DFT results

Within DSH, C₇H₃ClN₂O₂ (space group P1̄, triclinic) (at a pressure of 1.5 GPa) is found to have a calculated energy gap of 5.18 eV.

C5H5BrClN (space group Pca21) (at 0.5 GPa) was studied in r²SCAN, where its calculated energy gap equals 3.10 eV.

NiCo₂CuSn₄ (space group C2/m, monoclinic) (keeping the NiAu₂CuSn₄ lattice) was studied in HSE06, where its calculated energy gap equals 0.00 eV.

Within LDA, monoclinic In₂Ge₂O₇ is found to have a calculated energy gap of 1.96 eV. When it is measured, the band gap is 4.43 eV.

Cd₂GaBiO₆ (space group R3, rhombohedral) was studied in r²SCAN0, where its calculated energy gap equals 2.51 eV.

cubic PdS₂ (at a pressure of 4 GPa) was studied in rMS-RPBEl, where its calculated energy gap equals 0.00 eV. In experiments on PdS2 (Pbca) at ambient pressure, the band gap is 0.8 eV (powder, upper end of quoted experimental range 0.7-0.8 eV).

Within HSEsol, PdAuSb4 (space group P4/mmm) is found to have a calculated energy gap of 0.00 eV.

NaLiH2S2 (space group Pm) was studied in PBE0, where its calculated energy gap equals 5.29 eV.

In₄BiAs₂Sb (space group C222, orthorhombic) (P4̄m2 ordered phase) was studied in PBE0 (remark: doubtful: the k-mesh, or the interpolation on it, may be too coarse), where its calculated energy gap equals 0.59 eV.

HfZr₂CrC₄ (space group P1̄, triclinic) (P1̄ ordered phase) was studied in HSE03, where its calculated energy gap equals 0.00 eV.

Fe₂Mn₇ (space group P6̄2m, hexagonal) was studied in r²SCAN, where its calculated energy gap equals 0.00 eV.

YAgAl (space group Imm2, orthorhombic) was studied in HSE06, where its calculated energy gap equals 0.00 eV.

C6H14P4O4Te2 (space group P-1) (+1.2% biaxial strain in the (001) plane) was studied in r²SCAN+D3(BJ), where its calculated energy gap equals 0.69 eV.

Pd₅AuAgIn₅ (space group Cm, monoclinic) (biaxial ε_∥ = -1%, (100) plane) was studied in r²SCAN, where its calculated energy gap equals 0.00 eV.

Within HSE06, ZrFeRhTl (space group F4̄3m, cubic) (remark: doubtful) is found to have a calculated energy gap of 0.32 eV.

Hf₂OCl₅ (space group I4/mmm, tetragonal) (biaxial ε_∥ = -1%, (001) plane) was studied in HSE06, where its calculated energy gap equals 0.00 eV.

Within PBEsol, MgSnSTe (space group P4/mmm) (at 2 GPa) is found to have a calculated energy gap of 0.00 eV.

AgAuAl₂O₄ (space group P6̄m2, hexagonal) was studied in HSE06, where its calculated energy gap equals 1.55 eV.

Within PBEsol, C14 TiCr2 (space group P63/mmc) (-3% biaxial strain in the (0001) plane, other dimensions held) is found to have a calculated energy gap of 0.00 eV.

Within MS1, AuSbO₂ (space group R3̄m, rhombohedral) ((0001) in-plane biaxial strain of -3%, no out-of-plane cell relaxation) is found to have a calculated energy gap of 0.00 eV.

Al₂NiAg₃ (space group C2/m, monoclinic) was studied in HSE06 (remark: doubtful: it relaxed to a cell whose proportions differ from the given one's by over 8%), where its calculated energy gap equals 0.00 eV.

Within LDA, YScAu2Cd2 (space group P4/mmm) (+3% biaxial strain in the (110) plane) is found to have a calculated energy gap of 0.00 eV.

Within PBEsol, Li3SbS3 (space group R-3) is found to have a calculated energy gap of 2.01 eV.

VAg₆In (space group P4/mmm, tetragonal) was studied in HSE06 (remark: not the ground state), where its calculated energy gap equals 0.00 eV.